| Formula | Symmetry | expt. | Method | Mean atomic volume [Å³/atom] |
|---|---|---|---|---|
| orthorhombic Pt$_2$CuAl$_5$ | Cmmm | - | MACE-MPA-0 (machine-learned potential) | 14.9 |
| monoclinic AlCu | P2$_1$/m | AlCu (C2/m): volume = 14.03 Å³/atom (diffraction) | DFT-PBEsol | 13.3 |
| orthorhombic AuAg$_3$ | Cmcm | - | DFT-PBEsol | 16.7 |
| orthorhombic ordered Sc$_{0.5}$In$_{0.5}$N | Pmc2$_1$ | - | PET-OMAD-S (machine-learned potential) | 14.8 |